Simulation summary

In experiments on SiC (3-layer polytype, F-43m), the highest zone-centre phonon is 795 cm⁻¹ (Raman). When 4H-carborundum (initialized in form 1 of P63mc) is calculated with PBEsol (remark: without LO-TO splitting), the top zone-centre optical mode is 910 cm-1.
We ran PET-OMat-S (machine-learned potential) on monoclinic PdIrMn<sub>3</sub>Mo<sub>3</sub> [Pm, monoclinic] (remark: without LO-TO splitting) and found that its top zone-centre optical mode is 268 cm-1.
We ran EAM (force field) on rhombohedral Ta<sub>4</sub>W<sub>3</sub> [R-3m, rhombohedral] (remark: doubtful: it relaxed to a cell whose proportions differ from the given one's by over 8%; without LO-TO splitting) and found that its top zone-centre optical mode is 153 cm-1.
We ran PW91 on tetragonal Ru<sub>6</sub>MoNb [P4/mmm, tetragonal] (remark: without LO-TO splitting) and found that its top zone-centre optical mode is 204 cm-1.
When titanium(III) nitride is calculated with r²SCAN (remark: without LO-TO splitting), the top zone-centre optical mode is 523 cm-1.
We ran EAM (force field) on alpha-Zr [P63/mmc] (remark: without LO-TO splitting) and found that its top zone-centre optical mode is 169 cm-1.
When hexagonal Mo<sub>2</sub>HfN<sub>3</sub> [P-6m2, hexagonal] is calculated with MACE-MPA-0 (machine-learned potential) (remark: without LO-TO splitting), the top zone-centre optical mode is 567 cm-1.
When hexagonal tantalum diboride is calculated with r²SCAN (remark: without LO-TO splitting), the top zone-centre optical mode is 810 cm-1.
When cubic GaAg<sub>3</sub> [Pm-3m, cubic] is calculated with SevenNet-0 (machine-learned potential) (remark: without LO-TO splitting), the top zone-centre optical mode is 142 cm-1.
When tetragonal Zn<sub>3</sub>HgS<sub>4</sub> [P-4m2, tetragonal] (+1.2% isotropic strain within the (001) plane) is calculated with Stillinger-Weber (force field) (remark: without LO-TO splitting), the top zone-centre optical mode is 453 cm-1.
When monoclinic Zr<sub>3</sub>HfSi<sub>4</sub> [Pm, monoclinic] is calculated with MACE-MPA-0 (machine-learned potential) (remark: without LO-TO splitting), the top zone-centre optical mode is 352 cm-1.
We ran r²SCAN on a two-dimensional (2D) nanosheet of TaHfSe<sub>4</sub> (biaxial in-plane strain ε = +3%) (remark: without LO-TO splitting) and found that its top zone-centre optical mode is 234 cm-1.
Measurements on TiO2 (rutile, P42/mnm) find a highest zone-centre phonon of 826 cm⁻¹ (B2g, highest Raman-active mode). We ran r²SCAN on cubic titanium(IV) oxide [Fm-3m, cubic] (remark: without LO-TO splitting) and found that its top zone-centre optical mode is 592 cm-1.
We ran SevenNet-l3i5 (machine-learned potential) on Pb2TiSnO6 [Fm-3m] (remark: without LO-TO splitting) and found that its top zone-centre optical mode is 761 cm-1.
When FeP2 [Pnnm] (on the lattice of FeAs2) is calculated with PET-OMat-S (machine-learned potential) (remark: without LO-TO splitting), the top zone-centre optical mode is 391 cm-1.
We ran PET-OMat-S (machine-learned potential) on a sheet of ScAsSe2Te (on the lattice of ScSbSe2Te) (remark: without LO-TO splitting) and found that its top zone-centre optical mode is 251 cm-1.
We ran PBE+D3(BJ) on SiCO4 [Cmmm] (remark: without LO-TO splitting) and found that its top zone-centre optical mode is 994 cm-1.
When YInO3 (P63cm) is measured, the highest zone-centre phonon is 611 cm⁻¹ (powder, 295 K, Raman). We ran r2SCAN+D3(BJ) on YInO3 [R32] (remark: without LO-TO splitting) and found that its top zone-centre optical mode is 599 cm-1.
We ran PBEsol on trigonal AlGaNAs [P3m1, trigonal] (constrained to the GaAlNP lattice) (remark: doubtful: differences from other cells or methods may come from unequal k-meshes, smearings or other settings; without LO-TO splitting) and found that its top zone-centre optical mode is 571 cm-1.
We ran PBE on CsCl-type nickel monoaluminide (remark: without LO-TO splitting) and found that its top zone-centre optical mode is 291 cm-1.
When rhombohedral GaInSe<sub>2</sub> [R3m, rhombohedral] is calculated with PET-MAD-S 1.6+D3(BJ) (machine-learned potential) (remark: without LO-TO splitting), the top zone-centre optical mode is 268 cm-1.
When NiSe [P42/mmc] (+1.5% uniaxial strain along [001]) is calculated with r²SCAN (remark: without LO-TO splitting), the top zone-centre optical mode is 312 cm-1.
When cubic tin monocarbide [F-43m, cubic] (constrained to the WC lattice) is calculated with PBE (remark: without LO-TO splitting), the top zone-centre optical mode is 711 cm-1.
We ran PET-OMat-S (machine-learned potential) on rhombohedral ZrHf<sub>3</sub>CN<sub>3</sub> [R3m, rhombohedral] (remark: without LO-TO splitting) and found that its top zone-centre optical mode is 594 cm-1.